We ran MS1 on a neutral In vacancy (next to 6 In and 8 Pd) in HfPd5In4 intermetallic (P4/mmm) (simulation box of 40 atoms) and found that its density of states within about 0.4 eV of the Fermi level is 0.412 states/eV per atom. We ran vdW-DF2 on a two-dimensional crystal of CoSb2O3Br2 (remark: not the ground state) and found that its largest spin moment on one atom is 2.495 μB. We ran r2SCAN+D3(BJ)-ATM on a substitutional Cu impurity at the Mg site (site 2 of 2) in ordered Mg0.375Zn0.625O (Fmm2) (substitution level 1/6) and found that its net spin moment of the cell is 1 μB and its largest spin moment on one atom is 0.667 μB. When K4NaLiP2 (C2/m) is calculated with LDA (remark: doubtful: it includes the strain energy of another functional's geometry), the energy of mixing from K2NaP and K2LiP in the P63/mmc structure is 5.443 meV/atom. We ran r²SCAN on ordered In0.2Al0.8As0.2P0.8 (Imm2) and found that its calculated band gap is 1.34 eV. We ran r²SCAN on a (001) thin film of Pd3AuSn intermetallic (≈9-Å-thick layer with the outermost Sn substituted by Sb, indices in the ordered crystal's lattice basis) and found that its density of states within about 0.2 eV of the Fermi level is 0.471 states/eV per atom. When a neutral Cu interstitial in KCuS (P63/mmc) (24-atom cell) is calculated with vdW-DF2 (remark: doubtful: the moment doesn't fit the electron count, so bands are partly filled on this k-mesh), the calculated widest gap near the Fermi level is 0.678 eV and the calculated gap between filled and empty levels is 0.000 eV. We ran v2-sregTM on a (110) thin film of ruthenium platinum phosphide RuPtP (thickness ≈ 8 Å, Au substituted for the outermost Pt) and found that its density of states within about 0.2 eV of the Fermi level is 0.568 states/eV per atom. When the tantalum titanium silicide TaTi2Si3 (P2/m) is calculated with TM (remark: doubtful: it includes the strain energy of another functional's geometry), the energy of formation is -0.57 eV per atom. We ran HSEsol on a (11-20)-oriented surface of manganese rhodium antimonide Mn2Rh3Sb (P-3m1) (d_slab = 8.7 Å) (remark: doubtful: it includes the strain energy of another functional's geometry) and found that its surface energy is 1.78 J/m². When NbI3Br (C2/m) is calculated with r2SCAN+rVV10, the volume is 34.3 Å³ per atom. When a (110) thin film of Sr3Zn2Sn4 intermetallic (≈9-Å-thick layer with the outermost Sn substituted by Pb, indices in the ordered crystal's lattice basis) is calculated with PBEsol, the density of states within about 0.2 eV of the Fermi level is 0.523 states/eV per atom. When a substitutional Ge impurity at the In site in barium indium tin hydride BaInSnH (P3m1) (substitution level 1/9) is calculated with optB88-vdW (remark: doubtful: it includes the strain energy of another functional's geometry), the substitution energy is 0.43 eV. We ran r²SCAN on a substitutional Sb impurity at the Pb site in magnesium lead tin telluride MgPbSn2Te4 (P2/m) (substitution level 1/4) (remark: doubtful) and found that its net spin moment of the cell is 0.268 μB and its largest spin moment on one atom is 0.104 μB. We ran PBEsol on a substitutional Hf impurity at the Ti site (site 2 of 4) in Ti9NbZn2 intermetallic (P4/mmm) (substitution level 1/18) and found that its substitution energy is 0.20 eV. When the (10-10) surface of Ba2MgSn6 (P-3m1) (12.0 Å film) is calculated with HSE06, the work function is 2.86 eV. We ran r²SCAN on a neutral Mg interstitial in Mg4Co (I4/m) (60-atom cell, Co-rich) (remark: doubtful: the cells may be in different spin or electronic states, so their differences needn't come from the stated change) and found that its defect formation energy is 0.22 eV. We ran SG4 on Se substituting for S (next to 1 Cd and 3 Hg) in MgCdHg6S8 (P-42m) (1 in 16) (remark: doubtful: it includes the strain energy of another functional's geometry) and found that its substitution energy is -0.02 eV. We ran r²SCAN on a substitutional O impurity at the B site in AlB2-type tantalum diboride (substitution level 1/16) and found that its density of states within about 0.4 eV of the Fermi level is 0.253 states/eV per atom. When a (110)-oriented surface of NbRh2Al intermetallic (P4/mmm) (d_slab = 8.1 Å) is calculated with PET-OMat-S (machine-learned potential), the surface energy is 2.21 J/m². In experiments on ZrNI (Pmmn), a = 4.114, b = 3.724, c = 9.431 Å (on the paper's own axes) and the density is 5.31 g/cm³ (FeOCl type, X-ray density, X-ray powder diffraction). We ran HSE06+D3 on α-ZrNI (Pmmn) and found that its lattice constant a is 3.723 Å, its lattice constant b is 4.090 Å, its lattice constant c is 9.710 Å, its density is 5.215 g/cm³, its mean distance to the nearest neighbour is 2.411 Å and its mean distance from I to its 2 nearest neighbours is 2.958 Å. We ran MS0 on a (010)-oriented surface of NbCoAl intermetallic (Pnma) (d_slab = 7.7 Å) and found that its calculated band gap is 0.00 eV. We ran MVS on a two-dimensional crystal of VTeI (P2_1/m) (thickness 1 layer) and found that its largest spin moment on one atom is 2.086 μB. We ran r²SCAN on a (11-20)-oriented surface of Y3Sc2 intermetallic (R-3m) (d_slab = 5.1 Å) and found that its density of states within about 0.2 eV of the Fermi level is 2.359 states/eV per atom. We ran LDA on KLaFe2O6 (P4/mmm) (remark: doubtful) and found that its spin polarisation near the Fermi level is -28.05 %. When an ordered LaIn0.5Ga0.5(110) slab (Fm-3m) (d_slab = 13.5 Å) is calculated with HSE12, the work function is 3.18 eV. When a CuScOS(101) slab (P4/nmm) (d_slab = 13.2 Å) is calculated with HSE06, the calculated smallest direct gap is 2.617 eV. When MgSc2SnO6 (P-3m1) is calculated with HSE06, the volume is 12.3 Å³ per atom. We ran r²SCAN on a (001)-oriented surface of NiAu2 intermetallic (C2/m) (d_slab = 13.4 Å) (remark: doubtful) and found that its work function is 4.89 eV. When CuGa2AsTe2 (F222) is calculated with PET-OMAD-S+D3(BJ) (machine-learned potential), the shear modulus (Hill average) is 28.37 GPa, the Young's modulus (Hill average) is 74.03 GPa, the Poisson's ratio (Hill average) is 0.305, the longitudinal speed of sound in a polycrystal is 4.103 km/s, the transverse speed of sound in a polycrystal is 2.174 km/s and the elastic Debye temperature is 248.8 K. When an ordered Sc0.4In0.4Ga0.2N(100) slab (C2/m) (d_slab = 13.8 Å) is calculated with r²SCAN, the surface energy is 2.77 J/m². We ran LDA on a (110)-oriented surface of barium strontium silicide BaSrSi (F-43m) (d_slab = 8.2 Å) (remark: doubtful) and found that its work function is 2.19 eV.